Computed values

formula, symmetry, case, experimental value, theory, remark, highest optical phonon frequency at Γ [cm-1]
ordered Si0.5Ge0.5, "Fmmm, No. 69", pressure: 3 GPa, "Si0.5Ge0.5 (diamond-type random alloy, Fd-3m): highest zone-centre phonon = 490 cm⁻¹ (film, 300 K, Raman scattering)", GFN1-xTB (tight binding), without LO-TO splitting, 477
TaN, P-62m, at 2 GPa, -, GGA-PBEsol, without LO-TO splitting, 712
Sr3BAsO3, "P63/mmc, No. 194", -, -, r²SCAN, without LO-TO splitting, 1234
Al6Co4NbTa, "I4/mmm, No. 139", "biaxial ε∥ = +0.5%, (100) plane", -, PET-OMAD-S (machine-learned potential), without LO-TO splitting, 385
Rh3BaB2, "P6/mmm, No. 191", "biaxial ε∥ = +2%, (0001) plane", -, r²SCAN, without LO-TO splitting, 532
AuCa2Sb, "Fm-3m, No. 225", -, -, GGA-PBEsol, without LO-TO splitting, 181
Al2Se5, I4/m, +1% uniaxial strain along [100], -, GGA-PBEsol, without LO-TO splitting, 400
Na4H2O2BrCl, Pm, -, -, r²SCAN, without LO-TO splitting, 3773